Crystal, Symmetry, Case, observed, Functional, Cell volume per atom [Å³/atom]
ordered ScZn0.75Cd0.25Sn, "Imm2, #44", -, -, LDA, 19.2
gamma-molybdenum monocarbide, "P-6m2, #187", +1% biaxial strain in the (10-10) plane, -, r2SCAN, 10.5
H2NiTi2, "I4/mmm, #139", -, -, MS-PBEl, 9.7
zirconium monogermanide, "Cmcm, #63", -1.5% biaxial strain in the (001) plane, -, OFR2, 18.2
H6KNaRbRh, "P3m1, #156", -, -, r2SCAN+D3(BJ)-ATM+SOC, 16.6
Ag2In2Se3S, Pm, -, -, MS0, 27.5
RbKAg2Te2, C2/m, -, -, PET-OMAD-S (machine-learned potential), 32.2
monochlorosilane, "Pmn2_1, #31", -, -, rVV10, 15.2
ordered LiTa0.5Nb2.5O8, "P1, #1", -, -, PBEsol, 11.4
ordered Hf0.25Zr0.25Ti0.5NiGe, "Pm, #6", -, -, HISS, 15.4
Ge4NbV4Zr3, "I4mm, #107", -, -, r2SCAN, 16.4
KNi2Se2, "I4/mmm, #139", at 4 GPa, KNi2Se2 (I4/mmm) at ambient pressure: volume = 20.49 Å³/atom (diffraction), rev-vdW-DF2, 18.3